First-principles data

Compound  Symmetry  Functional  Volume [Å³ per atom]  lab value
CuAl₂O₄  I4₁/amd  r2SCAN+U+rVV10  9.3  CuAl2O4 (Fd-3m): volume 9.33 Å³/atom (diffraction)
Na2Al2Te3S  Cmcm  r2SCAN  27.4  -
Cs₂GaAlSe₄  C2/c  r2SCAN  32.3  -
Na₈As₂S  C2/m  r2SCAN+rVV10  23.4  -
Sc₃N₂S  P6₃/mmc  r2SCAN  13.3  -
scheelite-type LuVO₄  I4₁/a  r2SCAN  11.4  LuVO4 (I41/amd): volume 12.80 Å³/atom (298 K, diffraction)
KMo2(PO4)3  C2  r2SCAN+U  13.9  -
V₃CS  Cmcm  r2SCAN  11.2  -